Computed values

According to PBE0@PBE, SnC3 in P-4m2 (+0.8% uniaxial strain along [001]) has a theoretical lowest direct band-gap energy E_dir of 2.208 eV.
At the PBE0@PBE level, ZrS2 in P21/c shows a theoretical lowest direct band-gap energy E_dir of 2.567 eV.
At the PBEsol level, MoO6SnSr in P312, #149 shows a theoretical lowest direct band-gap energy E_dir of 2.112 eV.
At the B3PW91 level, Al4P2AsSb in P-42m (-3.6% uniaxial strain along [110], other dimensions held) shows a theoretical lowest direct band-gap energy E_dir of 1.381 eV.
According to HSE06@PBE, AlGaN2O8 in C2, #5 (-0.8% biaxial strain in the (001) plane) has a theoretical lowest direct band-gap energy E_dir of 6.310 eV.
At the WC level, LuO8Ta2Y in C2, #5 shows a theoretical lowest direct band-gap energy E_dir of 4.159 eV.
At the PW91 level, PZT 50/50 in P4mm, #99 (-3.6% biaxial strain in the (110) plane) shows a theoretical lowest direct band-gap energy E_dir of 2.630 eV.
According to PBEsol, As2Br2HgIn2 in C2, #5 (+3.38% shear strain between [001] and [010]) has a theoretical lowest direct band-gap energy E_dir of 1.367 eV.
According to HSE06@PBE, yttrium borate in Pm-3m, #221 has a theoretical lowest direct band-gap energy E_dir of 5.341 eV.
According to HSE06, hexagonal-diamond germanium has a theoretical lowest direct band-gap energy E_dir of 0.398 eV.
According to HSEsol, O4Rh3 in Fd-3m, #227 has a theoretical lowest direct band-gap energy E_dir of 1.866 eV and a highest spin moment of any atom of 1.782 μB.
According to non-SCC DFTB (tight binding), BC8 carbon has a theoretical lowest direct band-gap energy E_dir of 5.153 eV. Experimentally, C (diamond, Fd-3m) has a smallest direct gap of 7.02 eV (single crystal, 295 K, type IIb, optical).
According to PBEsol, GeSi3 in P-4m2, #115 (+1% biaxial strain in the (100) plane) has a theoretical lowest direct band-gap energy E_dir of 0.454 eV.
According to GW (G0W0@PBEsol), Ga3P2Sb in I-4m2, #119 (-4.5% biaxial strain in the (110) plane) has a theoretical lowest direct band-gap energy E_dir of 0.806 eV. In experiments on Ga3P2Sb (alloy, F-43m), the band gap is 1.7 eV (film, spectroscopic ellipsometry).
At the PBEsol level, BrCsI2Sn perovskite in P4/mmm, #123 (remark: doubtful: the gap is so narrow that the bands may be crossed or inverted) shows a theoretical lowest direct band-gap energy E_dir of 0.057 eV. In the lab, BrCsI2Sn (alloy, Pm-3m) shows a band gap of 1.37 eV (film, optical absorption onset).
At the PBE0@PBE level, Ba2N2Zn in I4/mmm, #139 (-1% biaxial strain in the (100) plane) shows a theoretical lowest direct band-gap energy E_dir of 1.854 eV.